First-principles data

crystal, symmetry, case, theory, remark, calculated bandgap [eV], expt.
MoHf3Si2, #10, -, PBEsol+DMFT, -, 0.00, -
AgMgF4, #140, -, DFT-HSE06, -, 0.00, -
ZnIr2Cr, #65, -, optB86b-vdW, -, 0.00, -
PtTaS3Se, #156, -, DFT-HSE06, -, 0.00, -
Ti2Ir2BiSb, P-4m2, -, DFT-HSE06, -, 1.66, -
Sc2HfVO, P4/mmm, -, DFT-HSE06, not the ground state, 0.00, -
TiSnO3, #11, -, CAM-B3LYP, -, 6.20, "TiSnO3 (R-3): band gap = 1.82 eV (powder, diffuse reflectance)"
CdCu4Sc, #216, -2.4% biaxial strain in the (110) plane, DFT-PBEsol, -, 0.00, -
NbRb3SeTe3, #160, +2.4% biaxial strain in the (0001) plane, B1WC, -, 2.13, -
NbAg3S2TeSe, #8, -, DFT-HSE06, -, 2.09, -
ZnHgSi2P4, #82, -, DD-r²SCANH+SOC, -, 2.22, -
stannite SnCdCu2S4, -, -, DFT-HSE06, -, 1.07, band gap = 1.37 eV
half-Heusler CoTiSb, -, -, DFT (LDA), -, 1.13, -
YLa2Ge, #123, -, DFT-PBEsol, -, 0.00, -
Bi3Ga4As, #160, -, rev-vdW-DF2, -, 0.00, -
RhYTe, #216, -, DFT-HSE06, -, 0.88, -